DFT results

| Compound | Space group | Theory | Volume [Å³ per atom] | experimental value |
|---|---|---|---|---|
| Zr3PdGa3 | C2/m | DFT (r2SCAN) | 18.5 | - |
| In3Te | Imma | r2SCAN+rVV10 | 28.4 | - |
| Mn3CoSi4 | R3 | DFT (r2SCAN) | 11.5 | - |
| CsLu3Cu2Te6 | C2/m | r2SCAN+rVV10 | 31.0 | - |
| La8NbV7O32 | P1 | hybrid DFT (HSE06) | 14.0 | - |
| Ba2NbO(PO4)2F | P1 | DFT (r2SCAN) | 17.1 | - |
| Mg5Ta3N8 | R-3m | DFT-PBEsol | 10.3 | - |
| BaCu9Ge4 | I4/mcm | DFT (r2SCAN) | 14.7 | volume 14.91 Å³/atom (diffraction) |
| Ba3Ga4O9 | P-1 | DFT (r2SCAN) | 16.8 | - |
| PbMg7Hg8O16 | C2/m | r2SCANh | 14.0 | - |
| SbTeSe4 | P-1 | r2SCAN+rVV10 | 28.7 | - |
| MgZnSeS | Pna21 | r2SCAN+rVV10 | 22.5 | - |